Computed values

- Al3Ga5Te2Se2S4, sheet: r2SCAN (remark: doubtful) electron affinity (EA) 3.61 eV
- NiFe(11-20) surface (P-6m2), 8.6 Å slab: PBEsol average nearest-neighbor distance ⟨d_NN⟩ 2.428 Å, slab thickness between the outermost nuclei 7.420 Å, shortest interatomic distance 2.407 Å
- MgCd2Ag3 (P-3m1): PET-MAD-S 1.6 (machine-learned potential) Voigt–Reuss–Hill shear modulus 18.54 GPa, Hill Young's modulus E_H 51.17 GPa, frequency of the highest optical mode at Γ in the computed cell 203.2 cm-1, excess enthalpy over a mechanical mixture of Pm-3m MgAg and Pm-3m CdAg -0.830 meV atom⁻¹, VRH Poisson's ratio 0.380, v_L (polycrystal) 3.339 km/s
- zincblende boron antimonide(110) surface, 9.2 Å slab: PET-OMAD-S (machine-learned potential) surface formation energy 1.30 J/m²
- vacancy-ordered double perovskite rubidium hexachlorostannate, neutral antisite Cl on the Sn sublattice, 36-atom cell, μ_i = μ_i(pure element): revPBE (remark: doubtful: it includes the strain energy of another functional's geometry) defect formation enthalpy ΔH_f 7.52 eV
- rocksalt zirconium carbide (Fm-3m), Y dopant on a Zr site, 1 of 16 replaced: PBE (remark: doubtful: it includes the strain energy of another functional's geometry) ΔE_sub 1.75 eV
- CsCl-type ScRh: PBEsol average volume per atom 16.1 Å3/atom [observed: volume = 16.45 Å³/atom (diffraction)]
- Nb8As5P2Se (P1), far configuration: PBE energy of the pair relative to the two isolated defects 0.043 eV
- ordered HfSeTe0.75S0.25 (P3m1): LDA density of electronic states g(E) within roughly 0.4 eV on either side of the Fermi level 0.203 states/eV per atom
- CuPt-ordered In2PAs (R3m), (11-20) surface, 4.2 Å film: revPBE electron affinity (EA) 3.37 eV
- WMoS3Te (P3m1), Sb substituting for W (next to 3 S and 3 Te), 1 in 6: PBE+D3(BJ) cell length a 3.240 Å, lattice parameter c 25.31 Å, mean dopant–neighbour distance over the 6 closest atoms 2.806 Å, volume change per atom 2.041 %
- BaGa2 (P4/nmm): PBEsol density of electronic states g(E) within roughly 0.4 eV on either side of the Fermi level 0.315 states/eV per atom
- LiCoF4(010) surface (P21/c), 7.2 Å slab: r2SCAN (remark: not the ground state) electron affinity (EA) 7.08 eV
- Li16Nb2N8O (R-3), neutral Li-site vacancy (next to 6 Li and 4 N), 27-atom cell, μ_i = μ_i(pure element): PET-OMat-S (machine-learned potential) defect formation enthalpy ΔH_f 2.29 eV
- KAuCl4 (P21/c), Pt substituting for Au (site 2 of 2), 1 in 4: PBE ΔE_sub 0.28 eV
- Al3P2As (Imm2): LDA bulk modulus B 85 GPa
- beta-gallium nitride(110) surface, 8.0 Å slab: PBE0@PBE ionization potential 6.99 eV [observed: GaN (P63mc): ionisation energy = 7.5 eV (p-type; sum of electron affinity and band gap)]
- GaVC2(11-20) surface (P63mc), 6.6 Å slab: PBEsol average nearest-neighbor distance ⟨d_NN⟩ 1.873 Å, slab thickness between the outermost nuclei 4.991 Å, shortest interatomic distance 1.773 Å
- delafossite PdCoO2(11-20) surface (R-3m), 5.7 Å slab: PBEsol (remark: doubtful: it includes the strain energy of another functional's geometry) surface formation energy 1.77 J/m²
- ordered ZnTe0.25S0.75 (P-43m): PBEsol (remark: doubtful) low-frequency dielectric constant 10.1
- SrFI, sheet: PBE ionization potential 6.76 eV
- ordered GaAs0.5P0.5(010) surface (Cm), 17.6 Å slab: HSE06@PBE ionization potential 5.42 eV
- In2GaAlSb3As (Pmm2): LDA Voigt–Reuss–Hill shear modulus 26.34 GPa, Hill Young's modulus E_H 67.79 GPa, frequency of the highest optical mode at Γ in the computed cell 308.1 cm-1, excess enthalpy over a mechanical mixture of Pmm2 In2GaAlSb4 and Pmm2 In2GaAlAs4 24.43 meV atom⁻¹, VRH Poisson's ratio 0.287, empirical Vickers hardness estimate 3.977 GPa
- TiSn3S8 (R-3m), neutral H interstitial, 24-atom cell: PBE largest displacement magnitude among host-lattice atoms 0.261 Å
- GaBP2(11-20) surface (P3m1), 7.0 Å slab: PET-OMat-S (machine-learned potential) surface formation energy 0.49 J/m²
- Fe2Ni, (10-10) film, about 10 Å thick ({211} on the underlying cubic axes), with Mn for the outermost Fe: PBE work function φ 3.95 eV
- wurtzite InAs (P63mc), (10-10) surface, 7.4 Å film: HSE06+D3(BJ) ionization potential 5.28 eV [observed: InAs (F-43m): ionisation energy = 5.3 eV (photoemission threshold)]
- Bi2Te2Se, 2D sheet, -1% in-plane biaxial strain: LDA electron affinity (EA) 4.59 eV
- AgBiMo2O8 (I-4): r2SCAN electron band mass 1.52 m_e
- Sn2GeSiO8 (Cmmm): RPBE calculated maximum bandgap in the neighbourhood of the Fermi energy 1.550 eV, calculated highest occupied to lowest unoccupied eigenvalue gap 1.550 eV
- Janus SnSSe, 2D sheet, 3 layers thick: r2SCAN+D3(BJ) average nearest-neighbor distance ⟨d_NN⟩ 2.627 Å, thickness t measured between outermost atomic centres 15.25 Å, average interlayer distance d 6.104 Å
- TaAsO (P21/c): r2SCAN cell length a 6.010 Å, unit-cell parameter b 5.715 Å, lattice parameter c 5.490 Å, density 9.703 g/cm³, average nearest-neighbor distance ⟨d_NN⟩ 2.198 Å, lattice angle β of the conventional cell 99.30 degrees